DFT results

Mn$_{6}$O in P$\bar{3}$1m, ε = +1.5% along [0001], all other strain components zero
functional: GGA-PBEsol
average nearest-neighbor distance ⟨d$_{NN}$⟩: 1.928 Å
min. O–1NN distance: 1.928 Å
d$_{max}$ from O to its first coordination shell: 1.928 Å

NiPtCo$_{2}$ in Cmmm
functional: GGA-PBEsol
heat of formation: 0.0 eV atom⁻¹

tetragonal AgI in P4/nmm, -1.5% biaxial strain in the (001) plane
functional: r²SCAN0
computed E$_{g}$: 3.2 eV
measured: unstrained AgI (cubic): band gap = 2.8 eV

Al$_{4}$TeSeP$_{2}$ in Fmm2, at 3 GPa
functional: revTPSS
DOS within ~0.2 eV of E$_{F}$: 0.328 states/eV per atom

wurtzite InSb in P6$_{3}$mc
functional: DFT-LDA
atomic volume: 34 Å3/atom
measured: InSb (F-43m): volume = 33.98 Å³/atom (diffraction)

ordered NiSi$_{0.25}$Ge$_{0.75}$ in R3
functional: MACE-MPA-0 (machine-learned potential)
bulk modulus K: 140 GPa

Al$_{4}$TeSe$_{2}$S in P3m1, uniaxial strain ε = +1.6% along [1$\bar{1}$00]
functional: SevenNet-l3i5+D3(BJ) (machine-learned potential)
atomic volume: 26 Å3/atom

Mo$_{5}$Ta in P2/m
functional: PET-MAD-S 1.6 (machine-learned potential)
bulk modulus K: 174 GPa

Co2NiGe6 in P-3m1, on the lattice of Co2NiSi6
functional: MS2
computed E$_{g}$: 0.0 eV

TaNbIr2 in P4/mmm
functional: GGA-PBE
DOS within ~0.2 eV of E$_{F}$: 0.770 states/eV per atom

Co$_{3}$Rh in Pm$\bar{3}$m
functional: GGA-PBE
heat of formation: 0.1 eV atom⁻¹

Ni$_{2}$LaP$_{2}$ in I4/mmm, uniaxial strain ε = +1% along [110]
functional: SCAN
remark: doubtful: it relaxed to a cell whose proportions differ from the given one's by over 8%
DOS within ~0.2 eV of E$_{F}$: 0.551 states/eV per atom
elastic strain energy: 0.743 meV/atom
uniaxial stress σ (positive in tension): 1.131 GPa

Hf$_{2}$Si$_{2}$SeS in P4mm, uniaxial strain ε = +1.5% along [001]
functional: SCAN
remark: without LO-TO splitting
highest Γ-point phonon frequency: 350 1/cm

ZrTa$_{3}$C$_{4}$ in Cmmm, fixed Ta$_{3}$TiC$_{4}$ cell
functional: r2SCAN meta-GGA
DOS within ~0.2 eV of E$_{F}$: 0.277 states/eV per atom

TiHf$_{2}$CN$_{2}$ in P3m1
functional: PW91
remark: doubtful: it includes the strain energy of another functional's geometry
heat of formation: -1.5 eV atom⁻¹

Cd$_{7}$S$_{5}$Se$_{2}$ in R3m, -3% biaxial strain parallel to (0001)
functional: GGA-PBE
atomic volume: 26 Å3/atom

Rb$_{2}$O$_{6}$BrCl in Cm
functional: GGA-PBE
heat of formation: -0.8 eV atom⁻¹

Al$_{3}$As$_{2}$Sb in P3m1, +0.5% biaxial strain parallel to (0001)
functional: r2SCAN meta-GGA
electron effective mass m*: 0.21 mₑ

ordered Hf$_{0.4}$Zr$_{0.6}$N in C2/m
functional: GGA-PBEsol
heat of formation: -2.0 eV atom⁻¹

PbGeSTe in R3m
functional: PET-OMat-S (machine-learned potential)
bulk modulus K: 30 GPa

NbVLi$_{2}$O$_{6}$ in Amm2
functional: GGA-PBEsol
atomic volume: 13 Å3/atom

ordered Sn$_{0.5}$Ge$_{0.5}$Se, two-dimensional (2D) nanosheet, both in-plane lattice constants changed by +3%
functional: DFT-LDA
ionisation energy: 5.1 eV

WRu2IrO8 in Imm2, at 10 GPa
functional: r2SCAN meta-GGA
cell parameter a: 6.362 Å
unit cell dimension b: 6.499 Å
c lattice constant: 6.045 Å
calculated density: 9.384 g/cm³
average nearest-neighbor distance ⟨d$_{NN}$⟩: 1.921 Å
average nearest-neighbor distance at the 6-coordinate W site: 1.924 Å

AlSc$_{2}$N$_{3}$ in P$\bar{3}$m1
functional: DFT-LDA
heat of formation: -2.1 eV atom⁻¹

TiZr$_{5}$N$_{6}$ in C2/m, uniaxial strain ε = +1.5% along [001]
functional: GGA-PBEsol
d$_{max}$ from N to its first coordination shell: 2.335 Å
average transverse strain: -0.405 %

4H-Ag
functional: rev-vdW-DF2
atomic volume: 18 Å3/atom
measured: volume = 18.04 Å³/atom (diffraction)

ordered PdSn$_{0.5}$Si$_{0.5}$ in Pmn2$_{1}$
functional: PET-MAD-S 1.6 (machine-learned potential)
remark: without LO-TO splitting
highest Γ-point phonon frequency: 345 1/cm

PtSe, two-dimensional (2D) nanosheet, fixed PtTe cell
functional: rev-vdW-DF2
E$_{vac}$ − E$_{F}$: 5.2 eV

ReWS$_{3}$Se in P3m1
functional: rVV10
remark: doubtful
largest local spin magnetic moment μ$_{spin}$: 0.392 Bohr magnetons

Y$_{3}$GaN$_{4}$ in P$\bar{4}$3m
functional: PET-OMAD-S (machine-learned potential)
heat of formation: -1.2 eV atom⁻¹

SrO$_{2}$ in I4/mmm
functional: MACE-MPA-0 (machine-learned potential)
min. optical phonon freq. at Γ (imag. as negative): 98.51 1/cm

Zn$_{2}$Ti$_{3}$TaSi$_{2}$ in Cmme
functional: GGA-PBEsol
atomic volume: 15 Å3/atom